First-principles data

VTi<sub>3</sub>O<sub>8</sub> (vanadium titanium oxide) (C222, orthorhombic) by LDA → net magnetic moment μ 0.08 μ_B/atom
W-Co compound W<sub>7</sub>Co (C2/m, monoclinic) by GGA-PBEsol (remark: not the ground state) → net magnetic moment μ 0.23 μ_B/atom
Sr-Ni-Bi compound SrNiBi<sub>4</sub> (Pmma, orthorhombic) by GGA-PBE → net magnetic moment μ 0.00 μ_B/atom
LiMnRhO<sub>4</sub> (lithium manganese rhodium oxide) (Imma, orthorhombic), uniaxially strained by -1% along [100] by GGA-PBEsol → net magnetic moment μ 0.43 μ_B/atom
Co-Pt-Cu compound Co<sub>5</sub>Pt<sub>2</sub>Cu (P3m1, trigonal), +1.5% (0001) biaxial strain, out-of-plane dimension fixed by GGA-PBE → net magnetic moment μ 1.14 μ_B/atom
Sr<sub>4</sub>Y<sub>2</sub>Fe<sub>2</sub>O<sub>9</sub> (strontium yttrium iron oxide) (Fmmm, orthorhombic) by r²SCAN → net magnetic moment μ 0.00 μ_B/atom
Ni2Cu (I4/mmm), +2% biaxial strain in the (001) plane, other dimensions held by GGA-PBEsol → net magnetic moment μ 0.32 μ_B/atom
Ca<sub>2</sub>NiWO<sub>6</sub> (calcium nickel tungsten oxide) (Fm-3m, cubic), lattice parameters set to Sr<sub>2</sub>NiWO<sub>6</sub> values by GGA-PBEsol → net magnetic moment μ 0.20 μ_B/atom
V<sub>2</sub>Ni<sub>2</sub>O<sub>3</sub>F<sub>9</sub> (C2, monoclinic) by r²SCAN → net magnetic moment μ 0.31 μ_B/atom
FeNiSi<sub>4</sub> (iron nickel silicide) (P4/mmm, tetragonal) by GGA-PBE → net magnetic moment μ 0.00 μ_B/atom
RbCuGaN2 (P-4m2), on the lattice of RbCuAlN2 by LDA → net magnetic moment μ 0.19 μ_B/atom
NaLaMn<sub>2</sub>F<sub>8</sub> (sodium lanthanum manganese fluoride) (I422, tetragonal) by r²SCAN → net magnetic moment μ 0.00 μ_B/atom
Mn<sub>6</sub>InZnN<sub>2</sub> (manganese indium zinc nitride) (P4/mmm, tetragonal), lattice parameters set to Mn<sub>6</sub>AgZnN<sub>2</sub> values by LDA (remark: doubtful) → net magnetic moment μ 0.60 μ_B/atom
VSn2S6, sheet by HSE06 → net magnetic moment μ 0.11 μ_B/atom
PdNi (P-6m2), +2.25% biaxial strain in the (10-10) plane, other dimensions held by AM05 → net magnetic moment μ 0.55 μ_B/atom
Na2Sb2Ni2O7 (C2/m) by r²SCAN → net magnetic moment μ 0.00 μ_B/atom
Mn-Co-Sn compound Mn<sub>3</sub>Co<sub>3</sub>Sn<sub>2</sub> (P4mm, tetragonal) by GGA-PBE (remark: not the ground state) → net magnetic moment μ 1.40 μ_B/atom
1T-CrTe2 (P-3m1) by GGA-PBE → net magnetic moment μ 0.85 μ_B/atom [lab value: saturation moment per atom = 0.5667 μB]
CaF2-type FeSi<sub>2</sub> by GGA-PBEsol (remark: doubtful) → net magnetic moment μ 0.06 μ_B/atom
MoFe2B4 (Immm), +0.75% uniaxial strain along [001] by LAK (remark: doubtful: the cells may be in different spin or electronic states, so their differences needn't come from the stated change) → net magnetic moment μ 0.54 μ_B/atom
Mn-Fe compound MnFe<sub>2</sub> (Fmmm, orthorhombic) by GGA-PBE → net magnetic moment μ 1.66 μ_B/atom
Ce2Li3Ag (R-3m) by GGA-PBEsol → net magnetic moment μ 0.36 μ_B/atom
Fe<sub>3</sub>O<sub>2</sub>F<sub>4</sub> (Pmn2<sub>1</sub>, orthorhombic) by RPBE (remark: not the ground state) → net magnetic moment μ 1.56 μ_B/atom
Ba<sub>2</sub>Co<sub>3</sub>As<sub>2</sub>P<sub>2</sub> (Ibam, orthorhombic) by GGA-PBE → net magnetic moment μ 0.00 μ_B/atom